Computed values

[PET-MAD-S 1.6 (machine-learned potential)] hexagonal YPdAl (space group P-62m, #189), (10-10) surface plane, 12.4 Å thick film: surface energy = 1.50 J/m^2
[PBE0@PBE] α-zinc(II) chloride: calculated largest Eg near the Fermi energy = 6.427 eV, calculated HOMO-LUMO gap = 6.427 eV
[HSEsol] GeS (germanium(II) sulfide) (space group R3m, #160), (11-20) surface plane, 15.0 Å thick film: ionization potential (IP) = 5.07 eV; vs measured: GeS (orthorhombic (GeS-type, Pnma)): ionisation energy 5.7 eV (photoemission)
[PET-MAD-S 1.6 (machine-learned potential)] NbRu3Al2 (space group P-3m1, #164): average volume per atom = 14.1 A^3/atom
[PBEsol] Mg2Bi (space group Amm2, #38), (010) surface plane, 7.1 Å thick film: average nearest-neighbor distance ⟨dNN⟩ = 3.050 angstrom, z_max − z_min of the slab's atomic positions = 5.063 angstrom, closest atom–atom distance = 2.963 angstrom
[PET-OMat-S (machine-learned potential)] Ta2NbGe4Si2 (space group C222, #21), (001) surface plane, 20.0 Å thick film: surface energy = 1.40 J/m^2
[rigid-ion Morse (force field)] ordered Sn0.5Si0.25Ge0.25O2 (space group I-4, #82): average volume per atom = 10.5 A^3/atom
[r2SCAN] AlAs, (110) film, about 12 Å thick, with Sb for the outermost As: average nearest-neighbor distance ⟨dNN⟩ = 2.463 angstrom, out-of-plane distance between the outermost atoms = 11.07 angstrom, first-neighbor distance from a substitutional site to the film's host atoms = 2.581 angstrom
[r2SCAN] Fe3NiSb3As5 (space group Pm, #6): N(E) within ~0.4 eV of EF = 0.354 states/eV per atom, spin polarization ratio near the Fermi energy = -31.45 %, maximum local spin moment = 1.372 Bohr magnetons
[r2SCAN+rVV10] zinc-blende GaP (space group F-43m), (110) surface, 3.9 Å film: ionization potential (IP) = 5.82 eV; vs measured: ionisation energy 6.01 eV ((110) face)
[PBE] Co2PdNi (space group Pmmm), (110) surface, 4.2 Å film (remark: doubtful: it includes the strain energy of another functional's geometry): surface energy = 1.86 J/m^2
[LDA] Rh2CoNiAl4 (space group P4/mmm, #123) (remark: doubtful: it includes the strain energy of another functional's geometry): heat of formation = -0.86 eV per atom
[PBE] NbSiC2 (space group P3m1), N substituting for C (site 1 of 6), 5.56% N: N(E) within ~0.4 eV of EF = 0.207 states/eV per atom
[PBEsol] D03 triiron silicide, (110) surface plane, 5.9 Å thick film: work function φ = 4.90 eV
[PBE] ZnSnAsSb (space group R3m, #160): N(E) within ~0.4 eV of EF = 0.080 states/eV per atom
[r2SCAN] Sr2TiNbO6 (space group P4/mmm, #123), substitutional Mn on the Ti site, site fraction 1/4: N(E) within ~0.4 eV of EF = 0.180 states/eV per atom, spin polarization ratio near the Fermi energy = -1.21 %, cell spin magnetic moment = 4.393 Bohr magnetons, maximum local spin moment = 4.015 Bohr magnetons
[PET-MAD-S 1.6 (machine-learned potential)] Ag2SbPS6 (space group Cm, #8): heat of formation = -0.17 eV per atom
[PBEsol] TiTaGe2Si2 (space group C2, #5), (100) surface plane, 6.5 Å thick film: work function φ = 4.40 eV
[PBEsol] ordered Cs0.25Rb0.75 (space group Fm-3m, #225), substitutional K on the Cs site, site fraction 1/8: lattice parameter a = 11.29 angstrom, doped-site bond distance d_avg, averaged over the 8 nearest neighbours = 4.746 angstrom, atomic volume change ΔΩ/Ω0 = -1.106 %
[LDA] ordered NiCl1.5Br0.5 (space group C2/m, #12) (remark: doubtful: the gap is so narrow that the bands may be inverted): me* = 1.02 m_e
[PBEsol] PtIrSi2 (space group Pmn21), (100) surface, 3.5 Å film: calculated band gap = 0.00 eV
[MACE-MPA-0 (machine-learned potential)] Zr2Si (dizirconium silicide) (space group I4/mcm, #140): average volume per atom = 19.3 A^3/atom; vs measured: volume 19.29 Å³/atom (diffraction)
[r2SCAN+D3(BJ)] γ-InSe (space group R3m), Cd substituting for In (site 1 of 2), 1 in 14: lattice parameter a = 4.048 angstrom, unit-cell edge length c = 24.85 angstrom, doped-site bond distance d_avg, averaged over the 4 nearest neighbours = 2.686 angstrom, atomic volume change ΔΩ/Ω0 = -0.960 %
[SevenNet-l3i5 (machine-learned potential)] Zr3Cu2Pd2Si2 (space group Amm2, #38): average volume per atom = 16.4 A^3/atom
[WC] Zr2TiN3 (space group P2/m): N(E) within ~0.4 eV of EF = 0.399 states/eV per atom
[r2SCAN] Co2NiSi6 (space group P-3m1): N(E) within ~0.4 eV of EF = 0.216 states/eV per atom
[PET-OMat-S (machine-learned potential)] Li2Ag2Cl3Br (space group R3m): average volume per atom = 20.6 A^3/atom
[PBEsol] NiAs-type chromium(II) telluride (space group P63/mmc, #194), (11-20) surface plane, 4.0 Å thick film: N(E) within ~0.4 eV of EF = 0.882 states/eV per atom, spin polarization ratio near the Fermi energy = 26.63 %, maximum local spin moment = 3.121 Bohr magnetons
[LDA] alpha-dititanium trioxide, (0001) surface plane, 7.0 Å thick film: work function φ = 2.76 eV; vs measured: Ti2O3 (R-3c): work function 3.9 eV (single crystal, (10-12) face, UHV cleaved)
[optB88-vdW] hcp elemental lead: average volume per atom = 32.7 A^3/atom; vs measured: volume 29.31 Å³/atom (diffraction)
[r2SCAN] CdIn2, (001) film, thickness ≈ 8 Å, indexed as {111} in the underlying cubic cell: work function φ = 4.15 eV
[PBE0@PBE] Ga2AlSbAs2 (space group Imm2, #44): calculated largest Eg near the Fermi energy = 1.738 eV, calculated HOMO-LUMO gap = 1.738 eV